Simulation summary

When Nb (Im-3m) is measured, the density is 8.55 g/cm³ (298 K) and the cohesive energy is 7.57 eV per atom (0 K). Calculations on A15 Nb (spin polarisation off) with r2SCAN+rVV10 yield a density of 8.41 g/cm³, a cohesive energy of 6.67 eV/atom and a states at Fermi level of 1.265 per eV per atom.
Calculations on the (100) surface of CoRu<sub>3</sub>Sc<sub>4</sub> [I4/mmm] with the study of a molecule's splitting in DFT (r2SCAN, on a path from the gas that only a learned potential relaxed) (remark: on (100)) yield a barrier to splitting gaseous H2O in r2SCAN of 0.00 eV.
With DFT (r2SCAN), we obtain for Ga<sub>3</sub>IrTi<sub>2</sub> [P6<sub>3</sub>/mmc] a shear modulus of 90 GPa and a Young's modulus of 227 GPa.
With DFT (PBEsol), we obtain for La4Ir [I41/amd] a calculated band gap of 0.00 eV.
Calculations on B<sub>144</sub>Mg<sub>15</sub>N<sub>16</sub>Sr [R3m] with DFT (r2SCAN) yield an energy of formation of -0.44 eV per atom.
With DFT (r2SCAN), we obtain for Ti2SnN [P63/mmc] an energy of formation of -1.16 eV per atom.
With r2SCAN+U, we obtain for HfNi<sub>16</sub>O<sub>48</sub>Si<sub>15</sub> [P1] a calculated band gap with spin-orbit coupling of 3.66 eV.
With DFT (r2SCAN), we obtain for the (101) surface of Ga<sub>2</sub>GeMn<sub>2</sub> [C2/m] a surface energy of 1.01 J/m².
Calculations on the (111) surface of ScSbO4 [Pbcn] with r2SCAN+rVV10 yield a surface energy of 1.27 J/m².
Calculations on the (0001) surface of B<sub>9</sub>MgN [R-3m] with DFT (r2SCAN) yield a surface energy of 2.89 J/m².
Calculations on Ba<sub>3</sub>O<sub>8</sub>Ta<sub>2</sub> [R-3m] with DFT (r2SCAN) yield a density of 6.59 g/cm³, an energy above competing phases of 51 meV/atom and a cohesive energy of 6.68 eV/atom.
Calculations on the point defect Fe<sub>i</sub> in perovskite GaGdO<sub>3</sub> with DFT (r2SCAN) (remark: with the framework broken) yield a binding energy of one added Fe atom of -5.50 eV.
Calculations on hexagonal antiperovskite Ba<sub>3</sub>NSb [P6<sub>3</sub>/mmc] with r2SCAN+rVV10 yield a volume of 32.5 Å³ per atom.
Calculations on the (105) surface of CePd2Ge2 [I4/mmm] with DFT (r2SCAN) yield a surface energy of 1.16 J/m².
Calculations on Ag<sub>2</sub>Ba<sub>2</sub>Te<sub>3</sub> [C2/m] with r2SCAN+rVV10 yield an elongation of the equilibrium shape of 1.08, a flatness of the equilibrium shape of 1.12, a share of the equilibrium shape on its main form of face of 32 %, a mean surface energy of the equilibrium shape of 0.44 J/m², a formation energy of a 5 nm particle of -1.107 eV per atom and a sphericity of the equilibrium shape of 0.899.
Calculations on the (100) surface of N<sub>5</sub>Ti<sub>4</sub> [I4/m] with DFT (r2SCAN) yield a surface energy of 1.47 J/m².
Calculations on the point defect C<sub>i</sub> in BiNbO<sub>4</sub> [Pnna] with r2SCAN, against HSE06's band edges yield a defect's donor level, below the conduction-band bottom of 1.11 eV and a defect's acceptor level, above the valence-band top of 3.24 eV.
With DFT (r2SCAN), we obtain for PtSnY<sub>2</sub> [Fm-3m] an energy of formation of -0.92 eV per atom.
With DFT (LDA), we obtain for Hf5TaN6 [C2/m] (compare: mixture) a volume in LDA of 10.98 Å³ per atom and a formation energy in LDA of -1.973 eV per atom.
Calculations on Cd<sub>2</sub>HgS<sub>3</sub> [Cc] with hybrid DFT (HSE06) yield a calculated band gap of 1.52 eV.
Calculations on BaLa<sub>2</sub>O<sub>4</sub> [Fd-3m] with r2SCAN+rVV10 yield a mean electron mass of 0.54 electron masses.
With the study of doping limits (r2SCAN+rVV10, against HSE06's band edges), we obtain for Cu2BeGeTe4 [I-4] a n-type doping limit below the conduction-band bottom of 0.20 eV, a p-type doping limit above the valence-band top of -0.19 eV and a lower doping limit of -0.19 eV.
With r2SCAN with independent particles and HSE06's gap, at long wavelengths, we obtain for Gd<sub>2</sub>HgS<sub>4</sub> [Fd-3m] (gap: HSE06, wavelength: 589, thickness: 500) a long-wave refractive index by independent particles of 2.55 and a long-wave birefringence by independent particles of 0.003.
Calculations on the (212) surface of HfTiRh2 [P4/mmm] with DFT (r2SCAN) yield a surface energy of 1.96 J/m².
In the lab, MgTiO3 (R-3) shows a volume of 10.26 Å³/atom (diffraction). Calculations on orthorhombic perovskite MgTiO3 [Pnma] with DFT (r2SCAN) yield a volume of 9.8 Å³ per atom.
With PET-MAD, we obtain for the (01-15) surface of AlCo<sub>2</sub>Fe<sub>2</sub> [R-3m] an adsorption energy of whole H2O by a learned potential, which relaxed the structures of -0.68 eV.
Calculations on FeCo4Ga [P3m1] with DFT (r2SCAN) yield a largest atomic moment of 3.00 μB, a magnetisation of 1.67 T, a size of the spin polarisation at Fermi level of 59 % and a lead of parallel spins over the best other order of 83 meV per magnetic atom.
Calculations on the (100) surface of BaCu<sub>2</sub>Se<sub>4</sub>Sn [Ama2] with r2SCAN+rVV10 (remark: about 1.1 eV more on a face of like energy) yield a semilocal electron affinity of 2.73 eV and a semilocal ionisation energy of 3.68 eV.
Calculations on the (230) surface of Al<sub>2</sub>MgN<sub>4</sub>Si [Pmn2<sub>1</sub>] with DFT (r2SCAN) yield a surface energy of 2.24 J/m².
Experimentally, Ga2O3 (β, C2/m) has a smallest direct gap of 4.9 eV (ARPES) and a band gap of 4.8 eV (298 K). Calculations on Ga<sub>2</sub>O<sub>3</sub> [Pbcn] with hybrid DFT (HSE06) yield a calculated least direct gap of 4.46 eV and a calculated band gap with spin-orbit coupling of 4.30 eV.
Calculations on Pt2Cu2Be [I4/mmm] with DFT (r2SCAN) yield an energy of formation of -0.41 eV per atom.
With a hydrogen-like model (on r2SCAN+rVV10's band mass), we obtain for the point defect K<sub>i</sub> in Au<sub>3</sub>CsK<sub>2</sub>Sb<sub>2</sub> [R-3m] (remark: a hydrogen-like estimate) a defect's donor level, below the conduction-band bottom of 0.02 eV and a defect's deepest level, from the nearer band edge of 0.02 eV.